First-principles data

DFT-PBE predicts that tin(IV) fluoride (No. 139) has a mean atomic volume of 15.3 Å³/atom. As measured, it has a volume of 13.01 Å³/atom (diffraction).